Calculated properties

Na2HgSiS2Se2 in Fmm2 by LDA -> V/N 25.0 A^3/atom
As₂C₂HfTa₃ in P3m1 by OFR2 -> calculated energy band gap 0.00 eV
ordered SbSeBr₀.₂₅Cl₀.₇₅ in P3m1, ε = -3.6% along [1-100], all other strain components zero by PBEsol+D3(BJ) -> calculated energy band gap 0.83 eV
GeSb₂Te₄ in R3m by vdW-DF3-opt2 (remark: without LO-TO splitting) -> top zone-centre optical mode 177 cm^-1; vs observed: GeSb2Te4 (alloy, R-3m): highest zone-centre phonon = 172.5 cm⁻¹ (film, Raman scattering at 633 nm)
NiSiY₂ in Amm2, in the Y₂IrSi lattice by GGA-PBEsol -> mean density of states in a window of roughly ±0.2 eV centred on E_F 0.985 states/eV per atom, average v_F 2.183 10⁵ m/s
Ba2Ag6AlGa3 in P-6m2 by HSE (remark: doubtful) -> mean density of states in a window of roughly ±0.4 eV centred on E_F 0.453 states/eV per atom
CaBiO2Cl in Cmcm by GGA-PBEsol -> lowest optical phonon frequency at Γ (imaginary shown as negative) 60.18 cm^-1, ε_∞ (isotropic average) 4.463, mean long-wavelength refractive index 2.113
Y2Pt3RhAl2 in P3m1 by PET-OMat-S (machine-learned potential) -> lowest optical phonon frequency at Γ (imaginary shown as negative) 61.34 cm^-1
Au₆HfPd₂Sc₃ in I4mm by PET-OMat-S (machine-learned potential) -> bulk elastic modulus 126 GPa
Zr4InGeN2 in P-6m2 by r²SCAN -> ρ_ph(300 K) in the ab plane 29.88 uOhm cm, phonon-limited resistivity along the c axis at 300 K 79.28 uOhm cm, EPC constant λ 0.539, mean free path of electrons at 300 K 4.693 nm
Ag₄CaP₂ in Cmmm, at 2.5 GPa by r²SCAN -> lowest optical phonon frequency at Γ (imaginary shown as negative) 75.42 cm^-1
BaN₂Ti in I-42d, at 20 GPa by TASK -> calculated energy band gap 2.68 eV
PtGeS2Se in C2/m by DD-RSH-CAM -> calculated smallest direct gap 1.869 eV
MgZn2S2Te in Imm2, -2.4% uniaxial strain along [100], other dimensions held by GLLB-SC -> calculated energy band gap 2.10 eV
InS in Pnnm, (010)-plane biaxial strain: -4.5% by LDA (remark: doubtful: it relaxed to a cell whose proportions differ from the given one's by over 8%) -> E(ε) − E(0) 18.68 meV per atom, avg. in-plane stress (+ = tension) -2.930 GPa
BeTe₄Zn₃ in P-4m2 by r²SCAN -> unit-cell parameter a 4.237 Å, cell parameter along the c axis 12.05 Å, volumetric mass density 5.492 g/cm3, average nearest-neighbor distance ⟨d_NN⟩ 2.583 Å
Ag₂CaIn in Fm-3m, at 4.5 GPa by r²SCAN -> lowest optical phonon frequency at Γ (imaginary shown as negative) 81.18 cm^-1
ScGaAlN3 in I4mm by r²SCAN -> unit-cell parameter a 3.056 Å, cell parameter along the c axis 12.65 Å, volumetric mass density 5.165 g/cm3, average nearest-neighbor distance ⟨d_NN⟩ 2.029 Å, minimum first-shell coordination distance d_min of Sc 2.162 Å, largest Sc–ligand distance in the first coordination shell 2.206 Å
SbOBr in P4/nmm by PBEsol+U -> lowest optical phonon frequency at Γ (imaginary shown as negative) 35.78 cm^-1
AgBr₃INa₃ in Cm by r2SCAN+D3(BJ)-ATM -> ε_∞ (isotropic average) 2.651, mean long-wavelength refractive index 1.628
GeNiPtSi in Pmm2, at 5 GPa by HSEsol -> V/N 13.1 A^3/atom
Cd₃Mg₂O₆Zn in C2 by SevenNet-l3i5 (machine-learned potential) -> V/N 17.7 A^3/atom
MgZnSe2 in R3m by HSE -> calculated smallest direct gap 2.744 eV
SrAl2Te2Se2 in Pnc2 by r²SCAN -> ε_∞ (isotropic average) 5.573, mean long-wavelength refractive index 2.361